Calculated properties

rev-vdW-DF2 run on In2PI [P-6m2], at 1 GPa finished: cell length a = 4.165 Å, unit-cell edge length c = 18.85 Å, density = 4.545 g/cm3, mean nearest-neighbor separation = 2.803 Å
DFT (PBEsol) run on NiPdFe2 [#25] finished: cell volume per atom = 12 A^3/atom
DFT-LDA run on Ga3PAs2 [#186] finished: cell volume per atom = 22 A^3/atom
DFT (PBE) run on AlInCu2O4 [#164], at 4.5 GPa finished: cell volume per atom = 12 A^3/atom
DFT (PBE) run on RuCo2PtSi8 [R3m] finished: density = 6.209 g/cm3, mean nearest-neighbor separation = 2.344 Å, cell length a = 3.860 Å, unit-cell edge length c = 39.72 Å, average Pt-site bond length (8 nearest neighbors) = 2.509 Å
r2SCAN meta-GGA run on SnSi5 [#156] (remark: doubtful: it includes the strain energy of another functional's geometry) finished: ΔHf = 0.1 eV/atom
PBE+D3(BJ) run on ReVS2Se2 [#156], fixed MoReS2Se2 cell finished: magnetization M = 0.1 μB per atom
DFT (PBE) run on ZrGe3O8 [#10] finished: lowest zone-center optical phonon frequency (negative if imaginary) = 125.0 cm^-1
DFT (PBE) run on MnHfSr2O6 [#123], +4.5% uniaxial deformation along [100] (remark: not the ground state; doubtful) finished: density of states within about 0.2 eV of the Fermi energy = 0.199 states/eV per atom, degree of spin polarisation around EF = 79.77 %
revTPSS run on In2Ca [#194], under biaxial strain of +2.4% in the (0001) plane, other dimensions fixed finished: density of states within about 0.2 eV of the Fermi energy = 0.197 states/eV per atom
rSCAN run on ZnFe5O8 [#216] finished: density of states within about 0.4 eV of the Fermi energy = 0.290 states/eV per atom, degree of spin polarisation around EF = -87.26 %, maximum local spin moment = 3.934 Bohr magnetons
vdW-DF run on In5SbAs4 [I-4m2] finished: lowest zone-center optical phonon frequency (negative if imaginary) = 32.81 cm^-1
DFT-LDA run on w-boron nitride [#186] (remark: without LO-TO splitting) finished: highest optical phonon frequency at Γ = 1133 cm^-1 [measured: BN (hexagonal, AA' stacking, P63/mmc): highest zone-centre phonon = 1366 cm⁻¹ (Raman spectroscopy)]
DFT (PBE) run on MoW3 [Fm-3m], -2% biaxial strain in the (001) plane finished: calculated band gap Eg = 0.0 eV
MACE-MPA-0 (machine-learned potential) run on ZrHfSe4 [#119] finished: cell volume per atom = 27 A^3/atom
r²SCAN+D3(BJ) run on wurtzite InN [P63mc] finished: bulk modulus K = 143 GPa [measured: bulk modulus = 125 GPa (wurtzite, X-ray diffraction)]